First-principles data

1. zinc-blende ZnSe in F-43m: PBE isotropic shear modulus 27.3 GPa, isotropic Young's modulus 70.6 GPa, isotropic Poisson's ratio 0.292, elastic constant C11 79.7 GPa, elastic constant C12 45.1 GPa, elastic constant C13 45.1 GPa; vs lab value: shear modulus 29 GPa (polycrystal, 298 K), Young's modulus 70.3 GPa (polycrystal, CVD), Poisson's ratio 0.28 (sphalerite, CVD material), C11 85 GPa (cubic, single crystal, 298 K), C12 50.6 GPa (295 K, ultrasonic pulse echo)
2. LaCuOS in P4/nmm: LAK formation energy -2.3 eV per atom